Computed values

hexagonal BaCu2Al (space group P63/mmc), (10-10) face, 7.4 Å film; DFT-PBEsol; E_surf: 1.15 J/m2
rhombohedral BaMo6Te8 (space group R-3), neutral tellurium monovacancy (4-fold site), 30-atom cell, from the pure elements; DFT (LDA) (remark: doubtful: it includes the strain energy of another functional's geometry); energy of formation: 3.24 eV
In4Ga3P2As5 (space group R3m), neutral As vacancy (site 1 of 5), 42-atom cell, from the pure elements; PET-OMat-S (machine-learned potential); energy of formation: 1.86 eV
monoclinic GdH2O2Cl (space group P21/m), neutral hydrogen monovacancy (site 2 of 2), 24-atom cell; DFT-PBEsol; net μ_spin per cell: 29 μ_B; largest atomic spin magnetic moment: 6.887 μ_B
Li3As (space group P63/mmc), neutral Li interstitial, 24-atom cell; rev-vdW-DF2 (remark: doubtful); net μ_spin per cell: 0.259 μ_B; largest atomic spin magnetic moment: 0.010 μ_B
rhombohedral BaSr2Cu (space group R-3m), (11-20) face, 10.9 Å film; DFT-HSE06; mean density of states in a window of roughly ±0.2 eV centred on EF: 1.116 states/eV per atom
tetragonal Pt2PdCu3 (space group P4/mmm), (110) face, 5.8 Å film; DFT-r2SCAN; mean density of states in a window of roughly ±0.2 eV centred on EF: 0.839 states/eV per atom
monoclinic In7AlP4As4 (space group Cm), substitutional antimony on the phosphorus site (site 2 of 4), 1 in 12; optB86b-vdW (remark: doubtful: it includes the strain energy of another functional's geometry); ΔE_sub: 0.52 eV
MgPd2Zn (space group P4/mmm); DFT-PBEsol; lattice parameter a: 4.105 Å; c: 3.429 Å; calculated density: 8.695 g/cm³; mean nearest-neighbour distance: 2.674 Å; mean separation ⟨d⟩ between palladium and its 12 closest neighbors: 2.750 Å
rhombohedral CaLa2ZrO6 (space group R3), substitutional hafnium on the lanthanum site (site 2 of 2), 1 in 6; AM05; net μ_spin per cell: 1 μ_B; largest atomic spin magnetic moment: 0.161 μ_B
BaSrRu2O6 (space group P63/mmc); SevenNet-l3i5 (machine-learned potential); elastic stiffness c44: 39.83 GPa; maximum zone-centre phonon frequency ω_max of the modelled cell: 654.0 cm⁻¹; isotropic Poisson ratio (VRH): 0.329; polycrystalline longitudinal elastic wave velocity vl: 5.342 km/s; S-wave velocity of the polycrystalline material: 2.700 km/s; Debye characteristic temperature from elastic data: 377.6 K
Ba2CdTeO6 (space group Fm-3m), neutral Cd-on-Ba antisite, 30-atom cell; PBE0 (remark: doubtful: the cell's symmetry or starting geometry may have kept it from a lower structure); theoretical widest gap in the density of states around EF: 3.227 eV; theoretical energy gap between occupied and unoccupied states: 3.227 eV; vs lab value: undoped Ba2CdTeO6 (I4/m): band gap 3.3 eV (powder, diffuse reflectance)
rhombohedral SrI2 (space group R-3m), freestanding sheet, 3 layers; DFT (LDA); effective mass of electrons: 0.53 mₑ
tetragonal KNbO3, substitutional ruthenium on the niobium site, 1 in 8; DFT-PBEsol; ΔE_sub: 6.85 eV
tetragonal PdTeI (space group P42/mmc), (001) face, 8.4 Å film; HSE12; theoretical energy band gap: 0.00 eV
monoclinic Mg2CdSe3 (space group Cc), (010) face, 12.7 Å film; DFT (LDA) (remark: doubtful: it includes the strain energy of another functional's geometry); E_surf: 0.55 J/m2
tetragonal MgRu2Sn2 (space group P4/mbm); PBEsol+DMFT; theoretical energy band gap: 0.00 eV
tetragonal Sr2Si2S5O (space group I4/mmm); SevenNet-l3i5 (machine-learned potential); Debye characteristic temperature from elastic data: 406.9 K
cubic Cs2LuAgCl6 (space group Fm-3m), neutral cesium on the silver site, 40-atom cell; DFT-r2SCAN; average outward displacement of the defect's nearest neighbors: 0.178 Å; maximum host-atom displacement: 1.064 Å
Pd2Au8Ag, thin film exposing the (110) face, about 8 Å thick (on the ordered crystal's own axes), with Ni for the outermost Au; DFT-r2SCAN; mean density of states in a window of roughly ±0.2 eV centred on EF: 0.382 states/eV per atom; spin polarisation in the vicinity of the Fermi level: -21.25 %; largest atomic spin magnetic moment: 1.023 μ_B
monoclinic Hf2Ti3Si4 (space group P21/c), substitutional aluminum on the silicon site (next to 3 Hf, 1 Si and 5 Ti), 12.5% Al; r2SCAN+SOC; mean density of states in a window of roughly ±0.4 eV centred on EF: 0.616 states/eV per atom
MoWFe6Si4 (space group I4/mmm); DFT-r2SCAN; mean density of states in a window of roughly ±0.4 eV centred on EF: 0.505 states/eV per atom; energy relative to the composition-weighted average of WFe3Si2 and MoFe3Si2 in their P4/mmm forms: -0.325 meV atom⁻¹
Pt5Ni6 (space group P1), neutral Pt-on-Ni antisite (site 5 of 6), 33-atom cell; HSEsol; mean density of states in a window of roughly ±0.4 eV centred on EF: 0.322 states/eV per atom; spin polarisation in the vicinity of the Fermi level: -29.91 %; net μ_spin per cell: 22.78 μ_B; largest atomic spin magnetic moment: 1.234 μ_B
TaWS2Se2 (space group Cm), sheet, 1 layer; DFT (LDA) (remark: doubtful); work function Φ: 5.97 eV
tetragonal Mg2NbIn (space group P4/mmm), substitutional zinc on the indium site, 1 in 8; DFT-PBEsol; mean density of states in a window of roughly ±0.4 eV centred on EF: 0.416 states/eV per atom
trigonal W3MoSe3Te5 (space group P3m1); r2SCAN0; theoretical widest gap in the density of states around EF: 1.571 eV; theoretical energy gap between occupied and unoccupied states: 1.571 eV
tetragonal La2Au2Ga (space group P4/mbm), (100) face, 15.7 Å film; DFT-HSE06; mean density of states in a window of roughly ±0.2 eV centred on EF: 0.660 states/eV per atom
tetragonal SrRuPF (space group P4/nmm), (100) face, 6.0 Å film; DFT-HSE06; theoretical energy band gap: 0.00 eV
monoclinic LuS2 (space group C2/m); DFT-HSE06; lattice parameter a: 8.719 Å; b-axis lattice constant: 4.185 Å; c: 7.195 Å; calculated density: 6.075 g/cm³; mean nearest-neighbour distance: 2.475 Å; mean nearest-neighbour distance of S: 2.370 Å
CaIrO3-type NaCoF3, (110) face, 8.5 Å film; DFT-PBEsol (remark: doubtful: the cell isn't fully relaxed); largest atomic spin magnetic moment: 2.618 μ_B
KMoPO5Cl (space group P4/nmm), Si substituting for P, 1 in 4; DFT-HSE06 (remark: doubtful: the result may have an error that comes from the set-up or the analysis); largest atomic spin magnetic moment: 0.388 μ_B
La2YLu3O9 (space group P3m1), Sr substituting for Lu (site 2 of 3), 1 in 9; DFT-r2SCAN; lattice parameter a: 3.751 Å; c: 17.60 Å; mean distance between the dopant and its 4 nearest neighbours: 2.467 Å; ΔV_atom/V_atom: 1.581 %